First-principles data

Q: What does r2SCAN meta-GGA give for CuInSiS4 [I-4]?
A: The cell volume per atom is 21.8 Å³/atom.

In the lab, H5IO6 (P21/c) shows a volume of 9.30 Å³/atom (diffraction).
Q: What does r2SCAN+rVV10 give for monoclinic H5IO6 [P21/c]?
A: The cell volume per atom is 8.9 Å³/atom.

Q: What does r2SCAN meta-GGA give for tetragonal MnNi6Al [P4/mmm]?
A: The cell volume per atom is 11.1 Å³/atom.

Q: What does r2SCAN+rVV10 give for cubic In7Te [Fm-3m]?
A: The cell volume per atom is 27.4 Å³/atom.